Simulation summary

In$_5$N$_2$P$_2$As (R3m, rhombohedral); AM05; calculated VBM–CBM gap 0.00 eV
PtZrHfS$_6$ (Cm, monoclinic), same cell size and shape as HfZrPtSe$_6$; evGW0@r2SCAN; calculated smallest direct gap 2.491 eV
InCr$_2$B$_2$ (Cmmm, orthorhombic), +4.5% strain along the [010] axis, no transverse cell relaxation; SevenNet-l3i5 (machine-learned potential); lowest ω$_{opt}$(Γ) (< 0 if imaginary) 55.33 cm^-1
Cd$_4$CsP$_2$As (P4/mmm, tetragonal), same cell size and shape as CsMg$_4$P$_2$As; SevenNet-0+D3(BJ) (machine-learned potential); lowest ω$_{opt}$(Γ) (< 0 if imaginary) 41.10 cm^-1
Ca$_4$Cu$_4$As$_2$BiSb (Imm2, orthorhombic); HSEsol; mean atomic volume 21.5 Å3/atom
IrLaScSr$_2$ (P4/mmm, tetragonal); HISS; lowest ω$_{opt}$(Γ) (< 0 if imaginary) 56.71 cm^-1
HfMgF$_6$ (C2/m, monoclinic), same cell size and shape as MgTiF$_6$; r2SCAN; calculated smallest direct gap 8.563 eV
SnMnBaSb (Cmcm, orthorhombic); LDA (remark: doubtful: the result may owe much to the strain of another method's geometry); magnetic moment per atom 0.91 Bohr magnetons per atom
Mg2CdHgSe4 (I-4); AM05; m$_h$* (harmonic average over directions) 0.320 m₀; VRH shear modulus G 13.96 GPa; modulus of elasticity (Hill average) 38.33 GPa; largest normal-mode wavenumber at the simulation cell's Brillouin-zone center 295.4 cm^-1; ΔH$_{mix}$ relative to MgHgSe$_2$ (I$\bar{4}$2d) and MgCdSe$_2$ (I$\bar{4}$2d) -0.035 meV/atom; Poisson's ratio ν$_H$ in the Hill approximation 0.373
PtCoCaO$_6$ (P312, trigonal); PET-OMat-S (machine-learned potential); lowest ω$_{opt}$(Γ) (< 0 if imaginary) 171.8 cm^-1
MgSrF2 (R-3m); LDA; lowest ω$_{opt}$(Γ) (< 0 if imaginary) 85.98 cm^-1
SnCuHf (F$\bar{4}$3m, cubic); LDA; ΔE$_f$ -0.21 eV atom⁻¹
sodium nickelate (P2$_1$/c, monoclinic), [100]–[010] shear strain: +4.5%; r2SCAN; max. atomic spin moment m$_s$ 0.865 μ_B; strain energy 3.878 meV/atom; shear stress σ$_s$ 2.821 GPa; vs experimental value: unstrained NaNiO2 (monoclinic Jahn-Teller distorted layered structure, C2/m): ordered moment = 1 μB (powder, for Ni, neutron diffraction)
ZnCuBa$_2$ (R3m, rhombohedral), under 3 GPa pressure; WC; DOS near E$_F$ (about ±0.2 eV) 0.853 states/eV per atom; ⟨v$_F$⟩ 3.829 10⁵ m/s
MoLaN$_3$ (Ama2, orthorhombic); HSE06; calculated VBM–CBM gap 1.86 eV
Sn3S3Se2Te (R3); rVV10 (remark: doubtful: the gap is so narrow that the bands may be inverted); electron band mass 0.27 m₀
CrVO4-type indium(III) phosphate (Cmcm, orthorhombic); PET-OMAD-S (machine-learned potential) (remark: without LO-TO splitting); top zone-centre optical mode 1128 cm^-1
Ge2Sn5C (Pmm2); PBEsol; ρ 5.947 g/cm³; ⟨d$_{NN}$⟩ 2.412 Å; cell length a 4.074 Å; b-axis lattice constant 8.492 Å; c-axis lattice parameter 6.060 Å; Sn-site bond distance averaged over the first neighbor shell 2.658 Å
AlGa$_2$P$_2$As (P3m1, trigonal), under biaxial strain of +1.2% in the (0001) plane; r2SCAN; strain energy 3.413 meV/atom; avg. in-plane stress (+ = tension) 2.214 GPa
ordered Mg$_{0.25}$Zn$_{0.75}$S$_{0.5}$Se$_{0.5}$ (R3m, rhombohedral), +0.5% axial strain in the [0001] direction; r2SCAN; lowest ω$_{opt}$(Γ) (< 0 if imaginary) 46.17 cm^-1; relative permittivity ε$_r$ (electronic contribution, averaged over directions) 5.368; orientationally averaged refractive index in the long-wavelength limit 2.317; birefringence Δn (n$_e$ − n$_o$) -0.008
GeSi$_{10}$C (P3m1, trigonal), (0001) in-plane biaxial strain of -3%, no out-of-plane cell relaxation; PBEsol; strain energy 25.02 meV/atom; avg. in-plane stress (+ = tension) -7.692 GPa
Ba4Mg3ZnAl2 (Cm); LDA; DOS near E$_F$ (about ±0.4 eV) 0.744 states/eV per atom; ΔH$_{mix}$ relative to Ba$_2$Zn$_2$Al (Immm) and Ba$_2$Mg$_2$Al (Immm) 11.98 meV/atom
AgAuZrMg (F$\bar{4}$3m, cubic); HSE06 (remark: without LO-TO splitting); top zone-centre optical mode 238 cm^-1
V$_2$ZrC$_2$ (R$\bar{3}$m, rhombohedral); PBEsol; C33 409.2 GPa; C44 78.69 GPa; Poisson's ratio ν$_H$ in the Hill approximation 0.283; aggregate compressional wave velocity V$_P$ 7.645 km/s; v$_t$ (polycrystal) 4.207 km/s; Debye temperature (elastic) 617.4 K